| Compound | Symmetry | Case | expt. | Method | Calculated electronic band gap [eV] |
|---|---|---|---|---|---|
| Ru4Al3Sn | Pmmm | - | - | HISS+SOC | 0.0 |
| SnS2 | #166 | on the lattice of ZrS2 | unstrained SnS2 (P-3m1): band gap 2.28 eV (single crystal, XPS and inverse photoemission) | r2SCANh | 1.9 |